silver gallium oxide (AgGaO₂) in R3̄m, rhombohedral, at the lattice parameters of AgInO₂
functional: DFT-LDA
remark: doubtful: the gap is so narrow that the bands may be crossed or inverted
calculated min. direct gap: 1.285 eV
measured: unstrained AgGaO2 (β, cristobalite structure, Pna21): band gap 2.18 eV

WS2 in P63/mmc, +3% uniaxial strain along [11-20]
functional: DFT (PBE)
calculated min. direct gap: 1.682 eV
measured: WS2 (P63/mmc): smallest direct gap 1.97 eV (roughly, as the A exciton's energy, at an unstated temperature, by spectroscopic ellipsometry, on exfoliated multilayer flakes)

ScGaZnO₄ in R3m, rhombohedral
functional: PBEsol+D3(BJ)
calculated min. direct gap: 2.443 eV

wurtzite AlN in P63mc, -1.5% uniaxial strain along [11-20]
functional: GW (G0W0@PBE)
calculated min. direct gap: 5.753 eV
measured: unstrained AlN (wurtzite, P63mc): band gap 6.2 eV (300 K, direct)

wurtzite zinc sulphide in P6₃mc, hexagonal
functional: GW (G0W0@PBE)
calculated min. direct gap: 3.164 eV
measured: band gap 3.91 eV (2H, 2 K, gap at Gamma)

anti-K2NiF4-type Sr₄P₂O, biaxial ε∥ = +3%, (001) plane
functional: HSE06@PBE
calculated min. direct gap: 2.089 eV

tetragonal strontium carbide in I4/mmm, tetragonal, uniaxially strained by +2% along [001]
functional: HSE06@PBE
calculated min. direct gap: 3.725 eV

Ba2CaMoO6 in Fm-3m
functional: GW (G0W0@PBEsol)
calculated min. direct gap: 3.700 eV

lithium tantalate (LiTaO₃) in R3̄c, rhombohedral
functional: HSE06@PBE
calculated min. direct gap: 5.207 eV
measured: LiTaO3 (R3c): smallest direct gap 4.9 eV (298 K)

wurtzite boron nitride, uniaxially strained by +1.5% along [0001]
functional: GW (G0W0@PBE)
calculated min. direct gap: 10.20 eV
measured: BN (hexagonal layered, P63/mmc): smallest direct gap 6.36 eV (film, 300 K, photocurrent excitation spectroscopy)

wurtzite Si₀.₅Ge₀.₅
functional: B3PW91
calculated min. direct gap: 1.420 eV

ZnHgSSe in P3m1, trigonal, at a pressure of 1.5 GPa
functional: GW (G0W0@PBE)
calculated min. direct gap: 0.865 eV

scandium aluminate (ScAlO₃) in R3c, rhombohedral
functional: rSCAN
calculated min. direct gap: 5.344 eV

GaGe₂SbSe₅ in P3m1, trigonal, at the lattice parameters of ScGe₂SbSe₅
functional: DFT-LDA
remark: doubtful: the gap is so narrow that the bands may be crossed or inverted
calculated min. direct gap: 0.379 eV

2H-silicon carbide
functional: PBE0
calculated min. direct gap: 5.782 eV
measured: SiC (3C, F-43m): smallest direct gap 6.0 eV (298 K)

hexagonal gallium nitride, biaxial ε∥ = +1.5%, (0001) plane
functional: HSE06@PBE
calculated min. direct gap: 3.005 eV
measured: unstrained GaN (hexagonal, P63mc): band gap 3.5 eV (0 K)

silica (SiO₂) in C2/c, monoclinic, uniaxially strained by +3% along [001]
functional: HSE06@PBE
calculated min. direct gap: 7.263 eV
measured: unstrained SiO2 (P42/mnm): optical gap 8.75 eV (single crystal, 290 K, optical absorption threshold)

ScGa2AlO6 in R3, +0.5% uniaxial strain along [11-20]
functional: DFT-LDA
calculated min. direct gap: 3.770 eV

BaPbSn₂O₆ in P4/mmm, tetragonal, biaxial ε∥ = +1.6%, (001) plane
functional: HSE06@PBE
calculated min. direct gap: 2.819 eV

lutetium oxybromide (LuOBr) in P4/nmm, tetragonal, at the lattice parameters of NdOBr
functional: DFT (PBEsol)
calculated min. direct gap: 3.491 eV

orthorhombic barium metaplumbate, starting space group Imma
functional: DFT (PBEsol)
calculated min. direct gap: 0.270 eV

PbSc₂B₂O₇ in R32, rhombohedral
functional: HSE03
calculated min. direct gap: 5.400 eV

CdSnO2 in P4mm
functional: HSE06@PBE
calculated min. direct gap: 1.480 eV

Mg2Zn5O7 in R3m, at 4 GPa
functional: AM05
calculated min. direct gap: 1.078 eV